DFT results

compound; space group; method; atomic volume [Å3/atom]; experiment
PtAgPb; Cmcm, no. 63; r2SCAN; 20.1; -
AuScF8; C2/m, no. 12; r²SCAN+rVV10; 16.7; -
Ba2BiAt; R-3m, no. 166; r2SCAN; 49.0; -
MnCo2RhP2; Pmn2_1, no. 31; PBE; 11.7; -
SrCuN; P-6m2, no. 187; r2SCAN; 15.1; SrCuN (Pnma): volume = 17.92 Å³/atom (diffraction)
K2TeO3; P31m, no. 157; HSE06; 19.7; K2TeO3 (P-3): volume = 20.11 Å³/atom (diffraction)
KMn(CO3)2; P-1; r²SCAN+U; 12.3; -
AuNbI6; P-31c; r²SCAN+rVV10; 34.4; -